Computed values

wurtzite ZnO (space group P63mc) / PBEsol / ΔH_f: -1.5 eV per atom [expt.: formation enthalpy -350 kJ/mol, or -1.81 eV/atom (wurtzite, 300 K)]
NiRhTeO6 (space group P42nm) / r²SCAN+U / bulk modulus K: 213 GPa
Co2MnAl (space group Fm-3m) / r²SCAN / mean interband contribution to Im ε between 800 and 2500 nm: 26.9 / mean absorption cross section per unit volume of a small sphere in water at wavelengths from 700 to 1350 nm: 5.6 μm² per μm³ / mean absorption cross section per unit volume of a small sphere in water at wavelengths from 400 to 700 nm: 7.4 μm² per μm³
ScZr2Ni (space group Cmcm) / r²SCAN / ΔH_f: -0.2 eV per atom
Cr2B3(131) surface (space group Cmcm) / r²SCAN / work function Φ: 5.0 eV
Pt3Cu3Al2 (space group Pmmm) / PBEsol / computed bandgap energy: 0.0 eV
Sc2Mg2Zr (space group I4/mmm) / r²SCAN / computed bandgap energy: 0.0 eV
Ba4HfO6 (space group R-3c), temperature: 300 / HSE06 / BTE-predicted c-direction phonon thermal conductivity κ_ph at 300 K in HSE06: 2.57 W/(m·K)
LuHgIn (space group P63mc) / r²SCAN / cell volume per atom: 24 Å^3/atom
Pd7Se2 (space group P21/c) / PBEsol / bulk modulus K: 165 GPa
LiAgGa2Te4 (space group I-4) / PBEsol, with the gap widened to HSE06's / ε_∞ (scissor-corrected to the HSE06 gap): 7.7 / total (electronic + ionic) dielectric constant with the gap shifted to that of HSE06: 10.2
cubic spinel ZnGa2O4 / HSE06 / computed E_g^dir: 4.61 eV
CaIn5O8 (space group R-3m) / r²SCAN / cell volume per atom: 14 Å^3/atom
GaAlO3 (space group Pna21) / HSE06 / computed bandgap energy: 5.5 eV [expt.: GaAlO3 (alloy, R-3c): band gap 6.45 eV (film, XPS energy-loss onset)]
CaAu2Zn3 (space group P6/mmm), (21-31) surface / r²SCAN / E_surf: 1.0 J/m2
Zn2GeS4 (space group I-42m) / Boltzmann equation in r²SCAN / r2SCAN BTE coherent share of κ_lat at 300 K: 0.65 % / highest-to-lowest directional ratio of lattice thermal conductivity κ_l at 300 K obtained by solving the BTE with r2SCAN force constants: 1.61 / smallest principal value of the lattice thermal conductivity tensor at 300 K from the Boltzmann transport equation with r²SCAN: 10.41 W/(m·K) / r2SCAN BTE mode-averaged phonon linewidth normalized by frequency at 300 K: 1.36 % / isotropic average of the lattice thermal conductivity at 300 K at the r2SCAN level: 12.5 W/(m·K)
SiSeS (space group P21/c) / DD-r²SCANH with spin-orbit coupling / computed bandgap energy: 4.4 eV
RaAs8 (space group P-1) / r²SCAN / modulus of rigidity (G): 18 GPa / E-modulus: 46 GPa
Li2Ge2O5 (space group Ccc2), (010) surface / r²SCAN / IP: 6.7 eV
ScSbS3 (space group P21/m) / an optimally tuned hybrid (PBE-based) / SR exact-exchange weight from optimal tuning: 26.8 % / WF spread Ω for the orbital used to tune the hybrid: 2.15 Å²
AgCuHgSiS4 (space group I-4) / HSE06 / computed E_g^dir: 1.46 eV
AgIn2AsTe2 (space group I-4m2) / r²SCAN+rVV10 / κ_lat along the a axis at 300 K from the phonon Boltzmann equation in r2SCAN: 2.31 W/(m·K) / b-axis lattice thermal conductivity at 300 K from the Boltzmann transport equation with r2SCAN: 2.31 W/(m·K) / phonon thermal conductivity along the c axis at 300 K from r2SCAN Boltzmann transport calculations: 1.22 W/(m·K) / κ-weighted median phonon MFP (r2SCAN, BTE, 300 K): 18.1 nm / isotopically pure average lattice thermal conductivity at 300 K (r2SCAN, BTE): 1.95 W/(m·K) / fractional four-phonon contribution to the inverse lifetime of heat-carrying phonons at 300 K from Boltzmann transport theory at the r2SCAN level: 29.1 %
Ti5Si4 (space group P41212), (101) surface / r²SCAN / E_surf: 2.1 J/m2
Sr4Cu2O7 (space group Cmmm) / Meep, on r²SCAN+rVV10 with the gap of HSE06 / efficiency η of a metalens zone (λ = 633 nm): 34 %